RPBE predicts that chalcopyrite CuGaS2 has a highest vibrational frequency at Γ including longitudinal-transverse optical splitting of 354 1/cm. DFT (LDA) predicts that spinel-type K2Hg(CN)4 has a V/N of 21.8 Å³ per atom. Experimentally, it has a volume of 23.61 Å³/atom (diffraction). r2SCAN with independent particles and r2SCAN's gap, at 589 nm gives delafossite CuAlO2 (R-3m, #166) (at the r²SCAN equilibrium geometry) an optical refractive index of 2.54 and a birefringence of 0.609. DD-RSH-CAM with spin-orbit coupling predicts that LaRhO3 (Pnma) (on the r2SCAN structure) has a calculated VBM–CBM gap of 2.57 eV. Measurements on it find a band gap of 1.6 eV. HSE06, corrected for spin-orbit coupling gives EuIr2Si2 (I4/mmm, #139) a formation energy per atom of -1.03 eV atom⁻¹. HSE06+D3 gives Co2MnGe (Fm-3m, #225) a unit-cell edge length a of 5.645 Å. As measured, it has a = 5.743 Å (L2_1 Heusler, bulk). LAK gives Ti3SiC2 MAX phase a c33 of 385 GPa, a c44 of 163 GPa and a c66 of 147 GPa. DFT-r2SCAN gives cotunnite-type PbBr2 (Pnma) a formation energy per atom of -1.06 eV atom⁻¹. Experimentally, it has a formation enthalpy of -270 kJ/mol. r2SCAN, harmonic gives wolframite-type MgWO4 (remark: without LO-TO splitting) a highest optical phonon frequency at Γ of 921 1/cm. In experiments on it, the highest zone-centre phonon is 917 cm⁻¹ (Raman spectroscopy). SCAN predicts that BaSO4 (Pnma) has a formation energy per atom of -2.49 eV atom⁻¹. Experiment gives it a formation enthalpy of -1460 kJ/mol (high-temperature oxide melt solution calorimetry). B3LYP predicts that C14 HfMn2 has a site-resolved spin magnetic moment of Hf of 0.32 μ_B and a site-resolved spin magnetic moment of Mn of 3.88 μ_B. r2SCAN+D3 predicts that NaBa2Cu3S5 (C2/m, #12) has a unit-cell edge length a of 16.397 Å, a unit-cell edge length b of 5.474 Å, a unit cell dimension c of 10.336 Å and a β of 98.45 deg.